First-principles data

Pt$_7$In (Fm$\bar{3}$m) by rVV10 (remark: doubtful: it includes the strain energy of another functional's geometry) → formation energy -0.1 eV atom⁻¹
CH8N4O4Te (P-1), +2% biaxial strain in the (100) plane by r2SCAN+D3(BJ) → volume per atom 9 Å3/atom
Al$_7$As$_4$Sb$_3$ (R3), +2.4% uniaxial strain along [0001] by rVV10 → CBM effective mass 0.07 mₑ
RuNi3 (Pm-3m), on the lattice of RuPd3 by r²SCAN → magnetic moment per atom 1.3 μB per atom
SrAu$_2$Ga$_2$ (Fddd) by mBEEF (remark: doubtful: it includes the strain energy of another functional's geometry) → formation energy -0.6 eV atom⁻¹
SnMgSSe, sheet, +1.5% biaxial strain in its plane by GGA-PBEsol (remark: without LO-TO splitting) → maximum zone-center phonon frequency (no LO-TO splitting) 417 cm-1
Al$_2$OTeCl$_2$ (Pmmn), at 1 GPa by rVV10 → N(E) within ~0.4 eV of E$_F$ 0.147 states/eV per atom
InAlB$_2$N$_4$ (I$\bar{4}$2m) by GGA-PBEsol → bulk modulus B 241 GPa
Al$_2$GaSb$_2$As (I4mm) by rMS-RPBEl → R(589 nm) 68.58 %, refractive index n (λ = 589 nm) 3.996, imaginary refractive index (589 nm) 5.090, refractive index n (λ = 193 nm) 0.683, imaginary refractive index (193 nm) 2.450
monoclinic WO3 (P21/c), +1.5% biaxial strain in the (010) plane by SevenNet-l3i5 (machine-learned potential) → volume per atom 15 Å3/atom [lab value: unstrained WO3 (P21/c): volume = 13.22 Å³/atom (diffraction)]
Rh$_2$CoBi (I4/mmm) by r²SCAN (remark: without LO-TO splitting) → maximum zone-center phonon frequency (no LO-TO splitting) 191 cm-1
vanadium monosulfide (Pnma), -1.6% biaxial strain in the (010) plane by MGGAC → computed bandgap energy 0.0 eV